{"formula": "NbZr5N6", "sg": "P-6m2, No. 187", "xc": "SevenNet-l3i5 (machine-learned potential)", "remark": "without LO-TO splitting", "highest zone-center phonon [cm-1]": 747}
{"formula": "AuRbCsBr", "sg": "F-43m, No. 216", "xc": "r²SCAN", "remark": "without LO-TO splitting", "highest zone-center phonon [cm-1]": 74}
{"formula": "SnTi2Ba3O9", "sg": "P-3m1, No. 164", "xc": "r²SCAN", "remark": "doubtful", "electron effective mass [m_e]": 1.43}
{"formula": "cubic barium stannate", "sg": "Pm-3m, No. 221", "experiment": "volume 13.87 Å³/atom (diffraction)", "xc": "GGA-PBEsol", "volume [Å³/atom]": 14.0}